Computed values

Crystal; Symmetry; Functional; Remark; Result; lab value
tetragonal Cr₅B₃; I4/mcm, #140; LAK; -; "cell parameter a 5.600 Å; c-axis length 10.142 Å"; a = 5.46 Å (Cr5B3 type)
CsCl-type LaAg; -; PBE0; -; cell parameter a 3.839 Å; a = 3.79 Å (CsCl type)
alpha-SeO₂; -; optB88-vdW; -; "cell parameter a 8.345 Å; c-axis length 5.150 Å"; a = 8.35 Å (tetragonal)
tetragonal ThOTe; P4/nmm, #129; BEEF-vdW; it relaxed far from the starting structure; "cell parameter a 4.056 Å; c-axis length 8.974 Å"; a = 4.12, c = 7.56 Å (PbFCl type, X-ray diffraction)
marcasite FeTe₂; -; r²SCAN+rVV10; -; "cell parameter a 5.223 Å; lattice constant b 6.219 Å; c-axis length 3.861 Å"; a = 5.29, b = 6.27, c = 3.86 Å (on the paper's own axes)
antifluorite Rb₂O; Fm3̄m, #225; AM05; -; cell parameter a 6.772 Å; a = 6.742 Å (cubic)
orthorhombic Li₂Mo₂O₅(SeO₃)₂; Pmn2₁, #31; BLYP; -; "cell parameter a 8.522 Å; lattice constant b 17.215 Å; c-axis length 19.878 Å"; -
triclinic Ba₆Al₄(B₆O₁₃)(B₆O₁₄)(BO₃)₂; P1̄, #2; hybrid DFT (HSE06); -; "cell parameter a 7.039 Å; lattice constant b 13.978 Å; c-axis length 14.745 Å; α 86.86 deg; angle between the a and c axes 88.96 deg; unit-cell parameter γ 83.88 deg"; -
tetragonal CeC2; I4/mmm; BEEF-vdW; -; "cell parameter a 3.838 Å; c-axis length 6.434 Å"; a = 3.878, c = 6.488 Å (diffraction)
delta3-MoN; -; AM05; -; "cell parameter a 5.671 Å; c-axis length 5.611 Å"; a = 5.725, c = 5.608 Å (hexagonal, N superlattice)
Bi2O2Se; I4/mmm; vdW-DF-cx; -; "cell parameter a 3.885 Å; c-axis length 12.174 Å"; a = 3.88, c = 12.16 Å (tetragonal layered)
filled skutterudite LaRu₄Sb₁₂; -; vdW-DF-cx; -; cell parameter a 9.291 Å; a = 9.278 Å (filled skutterudite)